Within HSE12s, anosovite-type tantalum(V) nitride (ε_[001] = +3%, uniaxial) is found to have a computed Eg of 2.22 eV.

Within WC, LiAlSe2 (lithium aluminum selenide) [Cm] is found to have a computed Eg of 0.76 eV. Experimentally, LiAlSe2 (Pna21) has a band gap of 3.6 eV (powder, optical band gap).

Within LC-ωPBE, Ag4Zn2TiGeS8 [C2] is found to have a computed Eg of 7.40 eV.

Within PBEsol, Ba2AuO2I [R-3m] is found to have a computed Eg of 2.14 eV.

Li3MoO3Cl3 [R3] was studied in DD-r2SCANH, where its computed Eg equals 5.26 eV.

MoSnO2 [P3m1] was studied in r2SCAN+rVV10, where its computed Eg equals 0.00 eV.

Within HSE06, MgLi3 [Pm-3m] is found to have a computed Eg of 0.00 eV.

Within r2SCAN+rVV10, WO2 [I41/amd] is found to have a computed Eg of 0.00 eV.

Within rVV10, CdI2-type silicon disulfide is found to have a computed Eg of 1.31 eV.

LiYNiSn [F-43m] was studied in r2SCAN, where its computed Eg equals 0.51 eV.

K2PdSe2 [Cmc21] was studied in LDA, where its computed Eg equals 0.90 eV.

Within HSE06+D3(BJ), C6H12Se2 [P-1] is found to have a computed Eg of 2.72 eV.

Within r2SCAN, NbW2Ge2Si4 [Fmm2] (-1.5% uniaxial strain along [010]) is found to have a computed Eg of 0.00 eV.

Within vdW-DF-cx, Mn4Fe2AlGa [Pmmm] is found to have a computed Eg of 0.00 eV.

cubic potassium hexabromotellurate (ε_[001] = -1%, uniaxial) was studied in PBEsol, where its computed Eg equals 1.72 eV. Experiment gives unstrained K2TeBr6 (P21/c) an optical gap of 2.17 eV (optical).

Rb2Sc2Sb2S [I4/mmm] (cell parameters taken from Rb2Sc2Bi2S) was studied in HSE06, where its computed Eg equals 0.00 eV.

Within PBEsol, Ni2In3Bi [Fmm2] is found to have a computed Eg of 0.00 eV.

FeCuSn [Cmcm] was studied in HSEsol, where its computed Eg equals 0.00 eV.

Within PBEsol, ScFeCr2O6 [R3] (remark: not the ground state) is found to have a computed Eg of 0.00 eV.

Within HSE06, Zn3Cu3S5Se [P1] is found to have a computed Eg of 0.00 eV.

KBaI2Br [Pmmm] (at 1.5 GPa, starting from Pmmm) was studied in HSE06, where its computed Eg equals 3.53 eV.

Within PBEsol, Li2RhGa [F-43m] (ε_biax = -1.2% in the (001) plane) is found to have a computed Eg of 0.00 eV.

Within PBEsol, Rb2PbTe2 [Ibam] (ε_biax = +1.5% in the (001) plane) is found to have a computed Eg of 1.39 eV.

Within HSE06, Ge2W2S3Se5 [P3m1] is found to have a computed Eg of 0.00 eV.